DFT results

According to DFT (r2SCAN), zinc-blende magnesium selenide has a volume per atom of 26.3 Å3/atom. At the BEEF-vdW level, CuAl (space group Pm-3m, no. 221) (+1.6% biaxial strain in the (001) plane) shows a volume per atom of 13.4 Å3/atom. Measurements on unstrained CuAl (C2/m) find a volume of 14.03 Å³/atom (diffraction). According to rev-vdW-DF2, gold(I) cyanide (space group P6mm, no. 183) has a volume per atom of 16.7 Å3/atom. At the rMS-RPBEl level, Sr2BeSb2 (space group Cmc2_1, no. 36) shows a volume per atom of 33.1 Å3/atom.